Simulation summary

compound & space group & system & method & remark & result & measured \\
\hline
TiScN & Pmc2₁, #26 & - & r2SCAN & - & volume 14 Å³/atom & - \\
GaCuTeO₆ & P4₂nm, #102 & - & r2SCAN+U & - & energy of formation -1.3 eV/atom & - \\
Ga₄Bi₂O₉ & P2₁2₁2, #18 & - & r2SCAN & - & static permittivity 16 & - \\
rock-salt lead polonide & - & - & r2SCAN & - & volume 37 Å³/atom & volume = 35.77 Å³/atom (diffraction) \\
Ni₃NaS₃ & P6₃/m, #176 & - & r2SCAN+rVV10 & - & plasma frequency along a 0.66 eV; plasma frequency along b 0.66 eV; plasma frequency along c 4.39 eV; highest plasma frequency of any direction 4.39 eV & - \\
dilithium metasilicate & Cmc2₁, #36 & - & r2SCAN+rVV10 & - & energy of formation -2.8 eV/atom & formation enthalpy = -1648.1 kJ/mol (298 K) \\
AuRh₂Ba₆ & P-31m, #162 & - & r2SCAN & - & net moment 0.0 μB/atom & - \\
Ni4CoO8 & C2/m & - & HSE06 & - & calculated band gap 1.7 eV & - \\
nickel(II) tellurite & Pnma, #62 & gap: HSE06, wavelength: 281, period: 113, width: 34, height: 170 & r2SCAN+U with the gap of HSE06, with independent particles & - & film's refractive index n at 281 nm 2.78; film's extinction coefficient k at 281 nm 0.27 & - \\
CdCu₂GeTe₃S & Cm, #8 & (001)-oriented surface & r2SCAN & - & surface energy 0.3 J/m2 & - \\
HgCd2SeS2 & Cmc21 & - & HSE06 & - & calculated band gap 1.4 eV & - \\
CaBi2Ta2O9 & Cmc21 & - & Boltzmann equation in the hybrid HSE06 & - & share of the lattice thermal conductivity that is tunnelling between modes at 300 K by the Boltzmann equation in HSE06 38.86 %; ratio of the lattice thermal conductivity in HSE06 at 300 K in the best direction to that in the worst 2.18; lattice thermal conductivity in HSE06 at 300 K in the worst direction 0.92 W/(m K); mean width of the phonons, as a share of their frequency, in HSE06 at 300 K 4.2 %; mean lattice thermal conductivity at 300 K by the Boltzmann equation in HSE06 1.61 W/(m K) & - \\
Ti₈Pb₈O₂₃ & Pm, #6 & - & MPB, on r2SCAN with the gap of HSE06 & the shortest wavelength that was tried & shortest wavelength at which a waveguide's dispersion is anomalous 1693 nm & - \\
indium(II) telluride & R3m, #160 & - & HSE06+D3 & - & energy of formation -0.4 eV/atom & InTe (I4/mcm): formation enthalpy = -17.2 kcal/mol (298 K) \\
orthorhombic lithium gallium diselenide & - & - & r2SCAN & - & volume 23 Å³/atom & volume = 22.98 Å³/atom (diffraction) \\
GaNi₃Er₄ & Pmm2, #25 & - & r2SCAN & - & bulk modulus 83 GPa & - \\
Zn₄NaSb₃ & P6₃/mmc, #194 & - & r2SCAN+rVV10 & only rough, in a semimetal & ratio of the second-greatest to the greatest of the three principal plasma energies 1 & - \\
Ba₂TeCl₂ & P-3m1, #164 & - & r2SCAN+rVV10 & - & shear modulus 15 GPa; Young's modulus 39 GPa & - \\
InNi₃H & Pm-3m, #221 & - & r2SCAN & - & volume 10 Å³/atom & - \\
Au₂MgLi₃ & C2/m, #12 & (10-1)-oriented surface & r2SCAN & - & work function 3.3 eV & - \\
FeCrP₂O₈ & P2₁/m, #11 & - & r2SCAN+U & - & net moment 0.0 μB/atom & - \\
RuY₃Ge₂ & Pnma, #62 & (101)-oriented surface & PBEsol & - & surface energy 1.0 J/m2 & - \\
ZrSc₈N₆ & R-3, #148 & (2-1-13)-oriented surface & r2SCAN & - & surface energy 1.7 J/m2 & - \\
silver sesquioxide & Fdd2, #43 & temperature: 300 & HSE06 & - & lattice thermal conductivity along c at 300 K by the Boltzmann equation in HSE06 16.53 W/(m K) & - \\
InScS₃ & R3c, #161 & - & r2SCAN & - & electronic permittivity by r2SCAN 7.68 & - \\
InHg₂CuSe₄ & I-42m, #121 & temperature: 300, mass of: Hg, mass: 89.0 & Boltzmann equation in r2SCAN, with Hg's mass set to 89 & - & mean width of the phonons, as a share of their frequency, at 300 K by the Boltzmann equation in r2SCAN, with one element's mass changed 6.58 %; share of the lattice thermal conductivity that is tunnelling between modes at 300 K by the Boltzmann equation in r2SCAN, with one element's mass changed 9.17 %; share of the heat-carrying phonons' scattering that is by four-phonon collisions at 300 K by the Boltzmann equation in r2SCAN, with one element's mass changed 34.7 %; free path beyond which half of the heat is carried at 300 K by the Boltzmann equation in r2SCAN, with one element's mass changed 41.0 nm & - \\
Ir₇Sc₄Ge₆ & Im-3m, #229 & - & phonons alone in r2SCAN, at 300 K & - & mean free path of electrons at 300 K in r2SCAN 4.9 nm & - \\
Sr₂AsCl & R-3m, #166 & temperature: 300, mass of: As, mass: 31.0 & Boltzmann equation in r2SCAN+rVV10, with As's mass set to 31 & - & share of the lattice thermal conductivity that is tunnelling between modes at 300 K by the Boltzmann equation in r2SCAN, with one element's mass changed 4.49 %; share of the heat-carrying phonons' scattering that is by four-phonon collisions at 300 K by the Boltzmann equation in r2SCAN, with one element's mass changed 24.0 %; free path beyond which half of the heat is carried at 300 K by the Boltzmann equation in r2SCAN, with one element's mass changed 8.6 nm; lattice thermal conductivity along a at 300 K by the Boltzmann equation in r2SCAN, with one element's mass changed 2.11 W/(m K); lattice thermal conductivity along b at 300 K by the Boltzmann equation in r2SCAN, with one element's mass changed 2.11 W/(m K); lattice thermal conductivity along c at 300 K by the Boltzmann equation in r2SCAN, with one element's mass changed 1.30 W/(m K) & - \\
AlPd₂Ba & Pmmn, #59 & - & G0W0@r2SCAN & - & lifetime of electrons at 2 eV by G0W0 5.4 fs; inelastic mean free path of electrons at 2 eV by G0W0 2.7 nm; inelastic mean free path of electrons at 5 eV by G0W0 0.7 nm; lifetime of holes at 2 eV by G0W0 12.9 fs; inelastic mean free path of holes at 2 eV by G0W0 1.9 nm & - \\
Sr6BiO8 & Fm-3m & - & r2SCAN & - & width of the clear window above the lowest plasmon 1.78 eV; width of the hyperbolic range of photon energy 0.00 eV; chroma C* 10; lightness L* 43; redness a* -7; yellowness b* 6 & - \\
Pr5As4S & I4/m & (100) surface & r2SCAN & - & surface energy 0.9 J/m2 & - \\
elpasolite ScNaK₂F₆ & - & - & the Bethe-Salpeter equation (on r2SCAN's bands) & - & binding energy of the lowest singlet exciton by the Bethe-Salpeter equation 3.618 eV; height of the lowest singlet exciton above the lowest triplet 223.5 meV; best-polarised oscillator strength of the first bright exciton 0.8 per nm³; total oscillator strength of the first bright exciton 0.83 per nm³; separation of the lowest singlet from the first that isn't dark 294 meV; height of the first bright exciton above the lowest singlet 294 meV & - \\